First-principles data

According to HSE, ZnPt$_7$Si$_2$ [I4/mmm, #139] has a calculated band gap of 0.00 eV.
At the AM05 level, La3LuAl4O12 [Im-3m] shows a calculated band gap of 3.36 eV.
According to HSE12s+SOC, a sheet of ZrW2O8 [P-3m1] (2 layers) has a calculated band gap of 5.05 eV. When bulk ZrW2O8 (P213) is measured, the band gap is 4.0 eV.
According to HSE, the (10-10) facet of CoTa [P6$_3$/mmc, #194] (thickness t = 8.6 Å) has a calculated band gap of 0.00 eV.
According to N12-SX, the (100) facet of MgBaAsF [P4/nmm, #129] (thickness t = 6.5 Å) has a calculated band gap of 1.52 eV.
At the HSEsol level, the (11-20) facet of La$_2$RbCsO$_4$ [P-6m2, #187] (thickness t = 5.6 Å) shows a calculated band gap of 2.34 eV.
According to GGA-PBEsol, a (110) film of BaInTaO5 (about 11 Å thick (on the ordered crystal's own axes), with Ra for the outermost Ba) has a calculated band gap of 2.53 eV.
At the HISS level, the (100) facet of beta-Cu$_4$Ti (thickness t = 4.5 Å) shows a calculated band gap of 0.00 eV.
At the DFT-LDA level, In$_3$Mg$_2$ [R-3m, #166] shows a calculated band gap of 0.00 eV.
At the PBEsol+DMFT level, a film, in (100) orientation, of CoIr$_2$Ru (thickness ≈ 8 Å, indexed as {110} in the underlying tetragonal cell, Pt substituted for the outermost Ru) shows a calculated band gap of 0.00 eV.
At the HSE level, NiAsO$_4$ [I4$_1$md, #109] shows a calculated band gap of 1.18 eV.
According to r²SCAN+SOC, the (010) surface of Hf5Zr2N2 [C2/m] (8.8 Å film) has a calculated band gap of 0.00 eV.
According to HSE, a free-standing 2D crystal of MnCa$_2$I$_6$ [P-31m, #162] (1 ML) has a calculated band gap of 4.27 eV.
At the HSE level, the (110) facet of GaSc$_5$Te$_4$ [I4/m, #87] (thickness t = 12.9 Å) shows a calculated band gap of 0.00 eV.
According to GGA-PBEsol, V$_2$S$_3$ [R-3c, #167] has a calculated band gap of 0.00 eV.
According to GGA-PBEsol, the (100) surface of CaMnOS [Cmc21] (3.7 Å film) (remark: not the ground state; doubtful: the cells may differ in a second way, such as a distortion that only some of them made, so their differences needn't come from the stated change) has a calculated band gap of 0.55 eV.
At the r²SCAN+SOC level, CuTi$_6$TeSe [P-6, #174] shows a calculated band gap of 0.00 eV.
At the r²SCAN level, the (001) facet of CrSbS$_3$ [Pnma, #62] (thickness t = 18.8 Å) shows a calculated band gap of 1.10 eV. Measurements on bulk CrSbS3 (Pnma) find a band gap of 0.9 eV (resistivity against temperature).
At the HSE level, the (110) surface of CaLaAuZn [F-43m] (7.7 Å film) shows a calculated band gap of 0.00 eV.
According to DFT-LDA, AlHgAu$_2$Sc$_4$ [C2/m, #12] has a calculated band gap of 0.00 eV.
At the r²SCAN level, the (11-20) facet of IrO$_3$ [R-3c, #167] (thickness t = 9.6 Å) shows a calculated band gap of 0.00 eV.
According to rev-vdW-DF2, the (110) facet of Y$_2$MgCa [P4/mmm, #123] (thickness t = 10.6 Å) has a calculated band gap of 0.00 eV.
According to DFT-LDA, a film, in (100) orientation, of Zn$_2$BeTe$_3$ (~8 Å slab cut parallel to {110} of the cubic parent structure, with Se occupying the outermost Te sites) has a calculated band gap of 1.60 eV.
At the DFT-LDA level, triclinic ordered MgPbTe₀.₅S₀.₅Se [P1̄] shows a calculated band gap of 0.88 eV.